Simulation summary

r2SCAN+rVV10 predicts that P2S7 (space group #2) has an atomic volume of 23.9 Å³ per atom.

r²SCAN gives ScRu4B4 (space group #142) an atomic volume of 11.2 Å³ per atom.

r²SCAN gives Mg2Ni3P (space group #166) an atomic volume of 12.6 Å³ per atom.

r²SCAN predicts that NiV2S4 (space group C2/m) has an atomic volume of 16.1 Å³ per atom.

Measurements on Sr4Fe6O13 (Iba2) find a volume of 12.73 Å³/atom (diffraction). r2SCAN+U gives Sr4Fe6O13 (space group #45) an atomic volume of 12.7 Å³ per atom.

r²SCAN predicts that Lu3AlO6 (space group #148) has an atomic volume of 12.4 Å³ per atom.

r2SCAN+rVV10 predicts that Cs2Pd3Se4 (space group #69) has an atomic volume of 28.2 Å³ per atom.

r2SCAN+rVV10 gives Ba3Mn2S6 (space group #139) an atomic volume of 25.1 Å³ per atom.